Computed values

- PbTl<sub>2</sub>GeTe<sub>2</sub>, freestanding sheet, uniaxial strain ε<sub>xx</sub> = +2.4%, x ∥ shortest lattice vector: revPBE (remark: doubtful) density of states within about 0.2 eV of the Fermi energy 0.057 states/eV per atom
- HfWC2 (R-3m), +1.2% biaxial strain in the (11-20) plane: GGA-PBE volume 12 Å^3/atom
- monoclinic MoNb<sub>3</sub>O<sub>8</sub> (Cm, No. 8), at 6 GPa: GGA-PBE volume 13 Å^3/atom
- tetragonal LaInBi (I4<sub>1</sub>md, No. 109): r2SCAN+rVV10 formation energy from the elements -0.6 eV atom⁻¹
- zinc-blende ZnO, shear strain of +5.4% between the [001] and [110] directions: r2SCANh calculated smallest direct gap 1.968 eV [measured: unstrained ZnO (zinc blende, F-43m): band gap = 3.27 eV]
- trirutile ZnTa<sub>2</sub>O<sub>6</sub>: SevenNet-l3i5 (machine-learned potential) G<sub>H</sub> 76.21 GPa, polycrystalline Young's modulus (Hill) 200.8 GPa, single-crystal elastic constant C11 235.3 GPa, single-crystal elastic constant C12 152.4 GPa, single-crystal elastic constant C13 138.0 GPa, single-crystal elastic constant C33 337.8 GPa
- orthorhombic CrMnO<sub>4</sub> (Cmmm, No. 65): GGA-PBEsol volume 9 Å^3/atom [measured: CrMnO4 (Cmcm): volume = 12.84 Å³/atom (298 K, diffraction)]
- TiCoNi2Al2 (Amm2), +1.6% uniaxial strain along [010]: GGA-PBEsol volume 12 Å^3/atom
- trigonal GaAlNAs (P3m1, No. 156), under biaxial strain of -1.6% in the (0001) plane: DFT-LDA density of states within about 0.2 eV of the Fermi energy 0.158 states/eV per atom
- hexagonal FePt (P-6m2, No. 187): GGA-PBE volume 14 Å^3/atom [measured: FePt (P4/mmm): volume = 13.80 Å³/atom (diffraction)]
- cubic PtAu (Pm-3m, No. 221): DFT-LDA formation energy from the elements 0.1 eV atom⁻¹
- tetragonal Sn<sub>3</sub>Ge (P-4m2, No. 115), under biaxial strain of -1.6% in the (001) plane: PET-OMAD-S (machine-learned potential) volume 31 Å^3/atom
- orthorhombic In<sub>3</sub>PAs<sub>2</sub> (Imm2, No. 44): GGA-PBEsol (remark: doubtful) G<sub>H</sub> 26.15 GPa, polycrystalline Young's modulus (Hill) 68.36 GPa, Poisson's ratio from the Hill-averaged bulk and shear moduli 0.307, calculated Vickers hardness (empirical relation) 3.949 GPa, longitudinal sound speed in the polycrystalline material 4.196 km s⁻¹, aggregate shear-wave velocity V<sub>S</sub> 2.215 km s⁻¹
- orthorhombic W<sub>3</sub>GeSi<sub>5</sub> (Fmm2, No. 42), at 4 GPa: DFT-LDA (remark: doubtful) density of states within about 0.2 eV of the Fermi energy 0.092 states/eV per atom
- tetragonal WS<sub>2</sub> (P4<sub>2</sub>/mnm, No. 136): MACE-MPA-0 (machine-learned potential) formation energy from the elements -0.4 eV atom⁻¹ [measured: WS2 (P63/mmc): formation enthalpy = -259.4 kJ/mol (thermochemical tables)]
- cubic WNi<sub>2</sub>Al (Fm-3m, No. 225): PET-OMAD-S (machine-learned potential) min. optical phonon freq. at Γ (imag. as negative) 139.1 cm^-1
- Mo (Im-3m), +0.8% biaxial strain in the (001) plane: rSCAN volume 16 Å^3/atom [measured: unstrained Mo (Im-3m): volume = 15.58 Å³/atom (diffraction)]
- trigonal Se (P3221), +2% uniaxial strain along [0001]: PBE+D3(BJ) unit cell dimension a 3.996 Å, lattice parameter c 5.236 Å, density 5.433 g/cm^3, ⟨d<sub>NN</sub>⟩ 2.454 Å, smallest first-neighbour distance of selenium 2.454 Å, d<sub>max</sub> from Se to its first coordination shell 2.454 Å [measured: unstrained Se (grey, P3121): density = 4810 kg/m³; unstrained Se (trigonal A8, P3121): a = 4.364, c = 4.959 Å (298 K)]
- rhombohedral AlIn (R-3m, No. 166): r²SCAN formation energy from the elements 0.2 eV atom⁻¹
- hexagonal SiO<sub>2</sub> (P6<sub>3</sub>22, No. 182), (0001) plane strained biaxially by +2.4%, remaining dimensions unchanged: revPBE conduction-band effective mass 1.78 m0 [measured: SiO2 (amorphous): electron mass = 0.5 m_e (film, tunnelling effective mass, thermally grown thin oxide, Fowler-Nordheim tunnelling)]
- GeSi3O8 (Immm), +3% biaxial strain in the (010) plane, other dimensions held: r²SCAN hole effective mass (harmonic mean over directions) 1.313 m0, strain energy 35.33 meV atom⁻¹, mean in-plane stress σ<sub>∥</sub> (positive = tensile) 21.50 GPa
- monoclinic Fe<sub>3</sub>CoNi<sub>8</sub> (P2/m, No. 10), ε_[001] = +2.25%, uniaxial: GGA-PBE magnetic moment 1.3 μ_B/atom
- brucite MgH<sub>2</sub>O<sub>2</sub> (P-3m1, No. 164), shear strain of +4.5% between the [0001] and [1-100] directions: HSE06@PBE calculated smallest direct gap 6.338 eV
- tetragonal SrCaPCl (P4/mmm, No. 123): GGA-PBEsol single-crystal elastic constant C44 22.62 GPa
- Sc3Zr2N3O4 (Immm): SevenNet-l3i5 (machine-learned potential) volume 14 Å^3/atom
- trigonal TaNbN<sub>2</sub> (P3m1, No. 156), ε_[11-20] = +1%, uniaxial: GGA-PBEsol density of states within about 0.4 eV of the Fermi energy 0.195 states/eV per atom, strain energy 1.772 meV atom⁻¹, σ (uniaxial, tension positive) 5.375 GPa
- orthorhombic SnO<sub>2</sub> (Imma, No. 74): PBE+D3 calculated E<sub>gap</sub> 1.7 eV [measured: SnO2 (phase not stated): band gap = 3.6 eV (macroscopic bulk)]
- orthorhombic SiS<sub>2</sub> (Ibam, No. 72), at 4 GPa: PBE+D3(BJ) volume 20 Å^3/atom [measured: SiS2 (Ibam) at ambient pressure: volume = 24.96 Å³/atom (diffraction)]
- trigonal Sn<sub>3</sub>N<sub>4</sub> (P31c, No. 159): GLLB-SC conduction-band effective mass 0.14 m0
- trigonal HgZnS<sub>2</sub> (P3m1, No. 156), under biaxial strain of +0.8% in the (0001) plane: GLLB-SC calculated E<sub>gap</sub> 1.1 eV
- tetragonal Sr<sub>2</sub>AlNbO<sub>6</sub> (P4/mmm, No. 123), under biaxial strain of -2% in the (100) plane: r²SCAN (remark: doubtful) conduction-band effective mass 0.43 m0
- trigonal SnMoSeTe<sub>3</sub> (P3m1, No. 156): DFT-LDA density of states within about 0.2 eV of the Fermi energy 0.342 states/eV per atom